- In5Al7O18 (space group Cm): HSE06 hybrid DFT calculated electronic band gap 4.58 eV
- KY2CuS4 (space group Cmcm): r2SCAN meta-GGA calculated electronic band gap 1.19 eV
- V14Mo14O76Te (space group R3): HSE06 hybrid DFT calculated electronic band gap 1.22 eV
- CuTe2O4Br (space group Pca21): HSE06 hybrid DFT calculated electronic band gap 3.22 eV
- trigonal HfNSc3 (space group P3m1, trigonal): r2SCAN meta-GGA calculated electronic band gap 0.00 eV
- tetragonal Cd13Li2Sn2Te16 (space group P-42m, tetragonal): HSE06 hybrid DFT calculated electronic band gap 0.78 eV
- AgI (space group P4/nmm): HSE06+D3 calculated electronic band gap 1.82 eV; vs experimental value: AgI (cubic): band gap = 2.8 eV
- Y2Be3N4 (space group Fmmm): HSE06 hybrid DFT calculated electronic band gap 1.74 eV
- HfTaO3N (space group P21/c): HSE06 hybrid DFT calculated electronic band gap 3.55 eV; vs experimental value: Ta0.5Hf0.5N0.5O1.5 (alloy, P21/c): band gap = 2.27 eV (diffuse reflectance)
- tetragonal MgGeN2 (magnesium germanium nitride) (space group I-42d, tetragonal): HSE06 hybrid DFT calculated electronic band gap 3.93 eV; vs experimental value: MgGeN2 (Pna21): band gap = 4.28 eV (film, optical transmittance)
- trigonal ZrTe (zirconium monotelluride) (space group P-3m1, trigonal): r2SCAN meta-GGA calculated electronic band gap 0.00 eV
- orthorhombic Dy2Ga2O7Zn (space group Pnnm, orthorhombic): HSE06 hybrid DFT (remark: 4f levels left out) calculated electronic band gap 4.16 eV
- orthorhombic Bi4O7 (space group Cmcm, orthorhombic): r2SCANh calculated electronic band gap 1.61 eV; vs experimental value: Bi4O7 (P-1): band gap = 1.82 eV (powder, UV-vis diffuse reflectance)
- tetragonal BeCd2S4Zn (space group I-4, tetragonal): G0W0 with spin-orbit coupling calculated electronic band gap 3.47 eV
- rhombohedral Li3O3Sc (space group R-3, rhombohedral): HSE06 hybrid DFT calculated electronic band gap 6.49 eV
- Sr4Al6O12Te (space group I-43m): HSE06 hybrid DFT calculated electronic band gap 3.76 eV
- orthorhombic As2BeCa2 (space group Ibam, orthorhombic), start: r²SCAN: GW (G0W0 from r2SCAN) calculated electronic band gap 1.72 eV
- triclinic AuBi12O28Ta3 (space group P1, triclinic): HSE06 hybrid DFT calculated electronic band gap 1.97 eV
- tetragonal BeMoO4 (beryllium molybdate) (space group I-4, tetragonal): HSE06 hybrid DFT calculated electronic band gap 5.62 eV
- trigonal PbSi23 (space group P3m1, trigonal): r2SCAN meta-GGA calculated electronic band gap 0.40 eV
- LiMn11Ge11O33(CO3) (space group P1): HSE06 hybrid DFT calculated electronic band gap 2.05 eV
- triclinic Al6Ba16CuNbS40Sb8 (space group P1, triclinic): HSEsol calculated electronic band gap 1.68 eV
- rhombohedral HfKN2O2Zr2 (space group R3m, rhombohedral): r2SCAN meta-GGA calculated electronic band gap 0.00 eV
- tetragonal Ni8TeZn6 (space group P4/mmm, tetragonal): HSE06 hybrid DFT calculated electronic band gap 0.00 eV
- tetragonal N17Nb16 (space group I-4m2, tetragonal): r2SCAN meta-GGA calculated electronic band gap 0.00 eV
- Zr2TcAl3 (space group P63/mmc): r2SCAN meta-GGA calculated electronic band gap 0.00 eV
- MgSnO2(OH)2 (space group P21/c): HSE06 hybrid DFT calculated electronic band gap 4.67 eV
- cubic Cl2InTl (space group Fm-3m, cubic): r2SCAN+rVV10 calculated electronic band gap 1.77 eV
- tetragonal AgGaMg2Se4 (space group I-42m, tetragonal): DD-r2SCANH with spin-orbit coupling calculated electronic band gap 3.05 eV
- tetragonal Co3NiSi8 (space group I4/mmm, tetragonal): r2SCAN meta-GGA calculated electronic band gap 0.00 eV
- monoclinic Ga7Ir3Nb20 (space group Pm, monoclinic): r2SCAN meta-GGA calculated electronic band gap 0.00 eV
- Cs2PtO2 (space group I4/mmm): HSE06 hybrid DFT calculated electronic band gap 2.94 eV